DFT results

[DFT-PBE] Eu₂CrMnBi₄ in Imm2: highest spin magnetic moment among all atomic sites = 6.792 μ_B
[optB88-vdW] ScGe₂InTe₅ in P3m1, at 1 GPa: volume per atom = 29.8 Å³ per atom
[DFT-PBEsol] Ba₂ZrTiSe₆ in P3̄m1: DOS near E_F (about ±0.2 eV) = 0.310 states/eV per atom
[PBE+D3(BJ)] 1T-NbTe2 in P-3m1, -3% biaxial strain in the (0001) plane: unit cell dimension a = 3.525 Å, unit-cell edge length c = 6.786 Å, density ρ = 7.914 g/cm^3, mean nearest-neighbor separation = 2.776 Å, shortest bond length from Nb to its first coordination sphere = 2.776 Å, longest Nb bond length in the first coordination shell = 2.776 Å; vs observed: NbTe2 (P-3m1): a = 3.66 Å (nanostructure); unstrained NbTe2 (C2/m): density 7.6 g/cm³
[DFT (LDA)] Li₇Mg in P6̄m2, +2.4% biaxial strain in the (0001) plane (remark: doubtful: the k-mesh, or the interpolation on it, may be too coarse): volume per atom = 19.5 Å³ per atom
[rigid-ion Morse (force field)] SnSiO₄ in Cmmm, -0.5% biaxial strain in the (010) plane (remark: without LO-TO splitting): top zone-centre optical mode = 949 cm^-1
[DFT-r2SCAN] cubic perovskite RbMnF₃, +3% uniaxial strain along [110]: highest spin magnetic moment among all atomic sites = 4.551 μ_B
[DFT-PBEsol] SnSi₃O₈ in Immm: bulk elastic modulus = 256 GPa
[DFT-PBEsol] Mn₃GaN in P4/mmm, +3% biaxial strain in the (001) plane (remark: not the ground state; doubtful: the cells may be in different spin or electronic states, so their differences needn't come from the stated change): DOS near E_F (about ±0.4 eV) = 0.905 states/eV per atom, highest spin magnetic moment among all atomic sites = 1.797 μ_B, strain energy = 22.02 meV per atom, average in-plane stress (tensile positive) = 10.08 GPa; vs observed: unstrained Mn3GaN (cubic, Pm-3m): ordered moment 2.34 μB (for Mn, 4.2 K)
[DFT-PBEsol] RhIrO₄ in Cmmm, +2% biaxial strain in the (100) plane: DOS near E_F (about ±0.2 eV) = 0.553 states/eV per atom
[DFT-PBE] HfTiO₄ in I4̄m2, +1.5% biaxial strain in the (001) plane: volume per atom = 13.1 Å³ per atom
[PBE+D3] Rb₂PbO₃ in Cmcm: volume per atom = 21.1 Å³ per atom; vs observed: Rb2PbO3 (Cmc21): volume 20.34 Å³/atom (diffraction)
[DFT-r2SCAN] NaBaTiBiO6 in F-43m, at 3 GPa: volume per atom = 13.0 Å³ per atom
[DFT-PBE] ZrV3C4 in R-3m: volume per atom = 9.9 Å³ per atom
[MACE-MPA-0 (machine-learned potential)] VCo₃GeSi₃ in R3: min. optical phonon freq. at Γ (imag. as negative) = 140.2 cm^-1
[AM05] VSnS₄ in Cmmm, at 1 GPa: DOS near E_F (about ±0.2 eV) = 0.449 states/eV per atom, spin polarization near E_F = 59.62 %, highest spin magnetic moment among all atomic sites = 1.158 μ_B